With DFT (r2SCAN), we obtain for CaAlH$_5$ (calcium aluminum hydride) (C2/c, no. 15) an average volume per atom of 10 Å3/atom. When CaAlH5 (P21/c) is measured, the volume is 10.15 Å³/atom (diffraction).

Calculations on Na$_2$Al$_2$Si$_3$C$_5$ (R3m, no. 160) with hybrid DFT (HSE06) yield an average volume per atom of 12 Å3/atom.

With DFT (r2SCAN), we obtain for LiSc$_2$SbTe$_2$ (P$\bar{3}$m1, no. 164) an average volume per atom of 26 Å3/atom.

Calculations on AgCrTe$_2$ (silver chromium telluride) (R3m, no. 160) with DFT (r2SCAN) yield an average volume per atom of 26 Å3/atom.

With r2SCAN+rVV10, we obtain for RbAuBr$_3$Cl (C2, no. 5) an average volume per atom of 31 Å3/atom.

With DFT (r2SCAN), we obtain for wurtzite CdO an average volume per atom of 16 Å3/atom. Measurements on CdO (Fm-3m) find a volume of 12.94 Å³/atom (diffraction).

With r2SCAN+rVV10, we obtain for Cs2SnOSe2 (C2/m) an average volume per atom of 35 Å3/atom.

Calculations on Ba$_{11}$Gd$_4$O$_{17}$ (barium gadolinium oxide) (R$\bar{3}$m, no. 166) with DFT (r2SCAN) yield an average volume per atom of 19 Å3/atom.

With DFT (r2SCAN), we obtain for CeScGe (cerium scandium germanide) (I4/mmm, no. 139) an average volume per atom of 25 Å3/atom.

With r2SCAN+rVV10, we obtain for F2I2Th (R-3m) an average volume per atom of 29 Å3/atom.

Calculations on La$_2$O$_2$S (Pnnm, no. 58) with DFT (r2SCAN) yield an average volume per atom of 20 Å3/atom. In the lab, La2O2S (P-3m1) shows a volume of 19.70 Å³/atom (diffraction).

Calculations on Cu$_2$MgO$_4$ (copper magnesium oxide) (I4$_1$/amd, no. 141) with DFT (r2SCAN) yield an average volume per atom of 11 Å3/atom.